[MACE-MPA-0 (machine-learned potential)] Sr2LuSbO6 (C2/m, monoclinic): shear modulus (Hill average) = 75.77 GPa, Young's modulus (Hill average) = 192.0 GPa, Poisson's ratio (Hill average) = 0.267, longitudinal speed of sound in a polycrystal = 5.953 km/s, transverse speed of sound in a polycrystal = 3.358 km/s, elastic Debye temperature = 461.0 K
[WC] Ge6S3Se2Te (Cm, monoclinic), +2.4% biaxial strain in the (001) plane, other dimensions held: calculated smallest direct gap = 0.384 eV
[TM] LiLuS2 (R-3m, rhombohedral), -1.5% biaxial strain in the (0001) plane: hole mass (harmonic mean over directions) = 0.540 m_e, energy relative to the unstrained cell = 4.973 meV/atom, mean in-plane stress, positive in tension = -2.730 GPa
[DFT-HSE06] InScGe2O7 (C2/m): calculated band gap = 4.74 eV
[DFT-r2SCAN] LaYAsSb (R3m, rhombohedral): lattice constant a = 4.374 Å, lattice constant c = 21.56 Å, density = 5.920 g/cm³, mean distance to the nearest neighbour = 3.042 Å
[DFT-HSE06] Pt (Im-3m): calculated band gap = 0.00 eV; vs measured: Pt (phase not stated): band gap 0 eV (a metal, no gap)
[AM05] Zr2C (P-3m1, trigonal): density of states within about 0.2 eV of the Fermi level = 0.702 states/eV per atom, mean Fermi velocity = 2.878 10⁵ m/s
[DFT (LDA)] SbSe2 (Pa-3, cubic) (remark: doubtful: it includes the strain energy of another functional's geometry): formation energy = 0.00 eV per atom
[DFT-PBEsol] BaSrAl4S4Se4 (C222): calculated band gap = 3.30 eV
[DFT-PBEsol] RbLiMoO4 (P31c, trigonal), -0.5% biaxial strain in the (0001) plane (remark: doubtful): hole mass (harmonic mean over directions) = 3.638 m_e
[GLLB-SC] hexagonal WO3 (P6/mmm, hexagonal), +3.38% shear strain between [1-100] and [0001]: calculated band gap = 2.18 eV; vs measured: WO3 (hexagonal, P6/mmm): band gap 2.74 eV (nanostructure, UV-vis diffuse reflectance)
[DFT (LDA)] Rb2TeCl4Br2 (I4/mmm): calculated smallest direct gap = 2.523 eV
[AFQMC] CsMgF3 (Pm-3m, cubic), started as Pm-3m: cohesive energy = 4.492 eV/atom
[DFT-PBEsol] chalcopyrite MgSiN2 (I-42d, tetragonal), +2.4% biaxial strain in the (001) plane, other dimensions held (remark: without LO-TO splitting): highest zone-center phonon = 828 cm⁻¹; vs measured: unstrained MgSiN2 (wurtzite-derived orthorhombic, Pna21): highest zone-centre phonon 1026 cm⁻¹ (powder, Raman)
[DFT-HSE06] CoIr2In3 (P-3m1, trigonal): density of states within about 0.2 eV of the Fermi level = 0.297 states/eV per atom, spin polarisation near the Fermi level = 29.29 %, largest spin moment on one atom = 1.794 μB
[DFT-PBEsol] La4RhAg2In (R-3m, rhombohedral): formation energy = -0.43 eV per atom
[DFT-PBEsol] Ag5Si (Amm2), +2% uniaxial strain along [100]: volume = 16.4 Å³ per atom
[DFT-r2SCAN] KNaCu2S2 (Pmma), Cm order with 57% unlike pairs: electron effective mass = 0.18 electron masses
[DFT-r2SCAN] Ti5Pb3 (P63/mcm, hexagonal), +2.4% uniaxial strain along [0001]: mean transverse strain = -0.357 %
[DFT-r2SCAN] PtN2 (Pa-3), +0.8% biaxial strain in the (001) plane: energy relative to the unstrained cell = 3.032 meV/atom, mean in-plane stress, positive in tension = 6.371 GPa
[DFT-r2SCAN] NpPd2Si2 (I4/mmm), +2.4% biaxial strain in the (110) plane (remark: not the ground state; doubtful: the result may have an error that comes from the set-up or the analysis): largest spin moment on one atom = 3.668 μB
[DFT-PBE] PrNiP (P63/mmc, hexagonal): formation energy = -1.14 eV per atom
[OFR2] Au2Pb (Fm-3m, cubic): density of states within about 0.2 eV of the Fermi level = 0.412 states/eV per atom, mean Fermi velocity = 9.544 10⁵ m/s
[DFT-HSE06] scheelite-type YVO4 (I41/a), at 6 GPa: calculated smallest direct gap = 4.516 eV; vs measured: YVO4 (zircon, I41/amd) at ambient pressure: band gap 3.8 eV (single crystal, optical absorption and reflectance)
[MACE-MPA-0 (machine-learned potential)] TaNi4Al5 (P4/mmm): volume = 12.9 Å³ per atom
[DFT-HSE06] Mg3Cd2ZnS6 (P-4m2, tetragonal): electron effective mass = 0.23 electron masses
[rVV10] C5H8Te3 (C2/c), at 2 GPa: calculated smallest direct gap = 0.599 eV
[DFT-r2SCAN] ordered Ag5Te2Se0.5S0.5 (C2, monoclinic), at 3 GPa: volume = 24.0 Å³ per atom
[DFT-PBEsol] CoAu5 (C2/m, monoclinic): density of states within about 0.2 eV of the Fermi level = 0.829 states/eV per atom, spin polarisation near the Fermi level = -65.54 %, largest spin moment on one atom = 1.763 μB
[DFT-HSE06] TiSn2SSe5 (P3m1, trigonal): calculated band gap = 1.04 eV
[CHGNet 0.3.0+D3(BJ) (machine-learned potential)] ordered Zn0.5Cd0.5Se2 (P21/c, monoclinic), +4.5% shear strain between [001] and [010]: energy relative to the unstrained cell = 0.865 meV/atom, shear stress = 0.244 GPa
[DFT-r2SCAN] Pt3AuSi6 (R-3m): density of states within about 0.2 eV of the Fermi level = 0.165 states/eV per atom